DFT results

Li3AgI4 (space group Pmn21) | PBE | net magnetization 0.00 μ_B/atom
Y4Cu4O9 (space group R3m) | r2SCAN (remark: the magnetic order is undecided) | maximum local moment m_max 0.43 Bohr magnetons | magnetic polarization J 0.09 T | FM stabilisation energy against the most favourable competing order 0.0 meV per magnetic atom
Mg2Ni3Be (space group R-3m) | r2SCAN | shear modulus 66 GPa | E 168 GPa
wadeite-type Rb2TiSi3O9 | r2SCAN | E_f -2.97 eV/atom
NbPS3 (space group R-3) | r2SCAN+rVV10 | crystal density 3.82 g/cc | energy relative to competing phases 193 meV atom⁻¹ | cohesive energy 4.52 eV/atom
Sr2OsH6 (space group Fm-3m) | r2SCAN | net magnetization 0.00 μ_B/atom
BaFeCuH6 (space group F-43m) | r2SCAN | net magnetization 0.00 μ_B/atom
NiScTaO5 (space group Cmc21) | PBE | E_f -2.48 eV/atom
calcium hydride bromide (space group P4/nmm), orbitals: Br Ca H | r2SCAN+rVV10 | proportion of bromine s states at the bottom of the conduction band of a free-standing single layer 0.0 % | Br p-orbital character of the CBM in the freestanding monolayer 0.0 % | proportion of calcium s states at the bottom of the conduction band of a free-standing single layer 0.0 % | Ca d character at the conduction band minimum of the free-standing monolayer 94 % | proportion of hydrogen s states at the bottom of the conduction band of a free-standing single layer 0.0 %
Ga2SnBi2 (space group R3m) | r2SCAN | crystal density 6.82 g/cc | energy relative to competing phases 31 meV atom⁻¹ | cohesive energy 2.69 eV/atom | total DOS at the Fermi energy 0.12 per eV per atom
ZrPtSi (space group Pnma) | r2SCAN | shear modulus 108 GPa | E 275 GPa
magnesium hydride (space group Pn-3m) | r2SCAN | E_f -0.10 eV/atom [observed: MgH2 (phase not stated): formation enthalpy -76 kJ/mol, or -0.263 eV/atom (from standard enthalpy of decomposition to metal and H2)]
PdGeF6 (space group R-3) | r2SCAN | E_f -2.20 eV/atom
KErTe2 (space group R-3m) | r2SCAN | crystal density 5.47 g/cc | energy relative to competing phases -149 meV atom⁻¹
Th3Ni3Bi4 (space group I-43d) | r2SCAN | E_f -0.72 eV/atom
LuCuGeSe4 (space group Imma) | r2SCAN+rVV10 | bulk modulus K 69 GPa
RbF (space group Pm-3m) | r2SCAN | E_f -2.82 eV/atom [observed: RbF (Fm-3m): formation enthalpy -133 kcal/mol (298 K)]
SmTeI (space group Pmmn) | PBE (remark: 4f moments left out) | net magnetization 0.00 μ_B/atom
MnSbO4 (space group P21/c) | r2SCAN+U | E_f -1.82 eV/atom
lithium trifluoroberyllate (space group P212121) | PBE | V/N 12.2 Å^3/atom
Na5NpO6 (space group C2/m) | PBE | V/N 13.5 Å^3/atom [observed: volume 13.07 Å³/atom (298 K, diffraction)]
FeNi3N (space group Pm-3m) | PBE | V/N 10.6 Å^3/atom
CaGd2CBr3 (space group I4122) | r2SCAN+rVV10 | crystal density 5.85 g/cc | energy relative to competing phases 116 meV atom⁻¹ | cohesive energy 4.81 eV/atom | total DOS at the Fermi energy 0.18 per eV per atom
cubic boron arsenide | r2SCAN+rVV10 | net magnetization 0.00 μ_B/atom
magnesium boron nitride (space group P63/m) | HSE06 | theoretical direct gap Eg^dir 3.77 eV
KSnAs (space group P63mc) | AFQMC on cohesion (against r2SCAN+rVV10) | AFQMC correction to the cohesive energy -0.10 eV/atom
MnPtF6 (space group R-3) | r2SCAN+U fit to orders, Monte Carlo | Néel temperature TN from a fit to the energies of magnetic orderings 17 K
PbCu3O4 (space group Imma) | a study of an altermagnet's splitting in HSE06 (with r2SCAN's k-mesh correction) (remark: from a coarse k-mesh) | average altermagnetic spin splitting (HSE06) 0.035 eV
LiAlP2S6 (space group P312) | r2SCAN | net magnetization 0.00 μ_B/atom
Sr5Sm2O8 (space group P-3m1), compare: mixture | RPBE against the same mixture | E_RPBE(compound) − E_RPBE(competing-phase mixture) 66 meV atom⁻¹
KCd4P3 (space group Amm2) | r2SCAN | E_f -0.26 eV/atom
Al2O2BrCl (space group Pmm2) | r2SCAN+rVV10 | E_f -2.53 eV/atom